{"formula": "hexagonal intermetallic Ru7Ir", "sg": "P-6m2", "xc": "LDA", "calculated E_gap [eV]": 0.00}
{"formula": "orthorhombic lanthanum iron oxide", "sg": "Imma", "xc": "LAK", "calculated E_gap [eV]": 0.20}
{"formula": "orthorhombic Na3BrI2", "sg": "Imm2", "xc": "HSE06", "calculated E_gap [eV]": 4.78}
{"formula": "trigonal cadmium copper oxide (CdCu7O8)", "sg": "P3m1", "case": "under biaxial strain of -1.5% in the (0001) plane", "xc": "PBEsol", "calculated E_gap [eV]": 0.00}
{"formula": "monoclinic La3NOS2", "sg": "C2/m", "xc": "TASK", "calculated E_gap [eV]": 2.99}
{"formula": "cubic calcium indium oxide (Ca6In2O)", "sg": "Fm-3m", "case": "under biaxial strain of +2% in the (110) plane", "xc": "HSE03", "calculated E_gap [eV]": 0.00}
{"formula": "orthorhombic intermetallic Zr2NiPd", "sg": "Pmc21", "xc": "HSE06", "calculated E_gap [eV]": 0.00}
{"formula": "rhombohedral YAl3B4O12", "sg": "R32", "case": "external pressure of 16 GPa", "xc": "LAK", "calculated E_gap [eV]": 6.46, "lab value": "YAl3B4O12 (R32) at ambient pressure: optical gap = 7.5 eV (ultraviolet transmission cutoff)"}
{"formula": "tetragonal Rb2SnH5F", "sg": "I4mm", "xc": "PBEsol", "calculated E_gap [eV]": 1.71}
{"formula": "ZnY2SiN4", "sg": "I-42m", "case": "on the lattice of ZnY2GeN4", "xc": "evGW0@PBEsol", "calculated E_gap [eV]": 1.48}
{"formula": "monoclinic ordered W0.5Mo0.5Se0.25Te1.75", "sg": "Cm", "case": "under biaxial strain of +1% in the (100) plane", "xc": "HSE06", "calculated E_gap [eV]": 1.02}
{"formula": "epsilon-bismuth trioxide", "case": "under biaxial strain of -3.6% in the (001) plane", "xc": "HSE06", "calculated E_gap [eV]": 2.96, "lab value": "unstrained Bi2O3 (α): band gap = 2.85 eV (indirect)"}